Computed values

| crystal | symmetry | case | theory | remark | result | lab value |
|---|---|---|---|---|---|---|
| GeSiO4 (100) surface | P-421m | t_film = 8.7 Å | DFT (PBE) | - | average nearest-neighbour interatomic distance 1.779 Å; vertical distance between the film's topmost and bottommost nuclei 8.459 Å; minimum interatomic distance 1.712 Å | - |
| defect chalcopyrite CdIn2Se4 | I-4 | - | DFT (PBE) | - | E_f -0.58 eV/atom | - |
| hexagonal-diamond Ge (11-20) surface | - | 10.0-Å-thick slab passivated with hydrogen | SevenNet-l3i5+D3(BJ) (machine-learned potential) | - | γ (relative to bulk and molecular H2) 0.593 J/m² | - |
| Fe2O3 | R-3c | - | DFT (PBE) | - | E_f -1.19 eV/atom | formation enthalpy -822.2 kJ/mol (trigonal, 293 K) |
| PtS2 | - | neutral Va_S defect in a sheet, +2% in-plane biaxial strain, 36-atom supercell | DFT (PBE) | doubtful | IP 5.69 eV | - |
| TaNbGa6 | C2/m | - | DFT (PBE) | - | density of states N(E) averaged over approximately E_F ± 0.4 eV 0.224 states/eV per atom | - |
| TiSe | Pnma | - | DFT (PBEsol) | - | lattice parameter a 6.396 Å; unit cell dimension b 3.409 Å; cell parameter along the c axis 6.174 Å; D_calc 6.259 g/cm3; average nearest-neighbour interatomic distance 2.511 Å; minimum interatomic distance 2.511 Å | a = 6.462, b = 3.494, c = 6.222 Å (diffraction, on the paper's own axes) |
| Zr6CN5 | P-3m1 | - | DFT (PBEsol) | - | density of states N(E) averaged over approximately E_F ± 0.4 eV 0.292 states/eV per atom | - |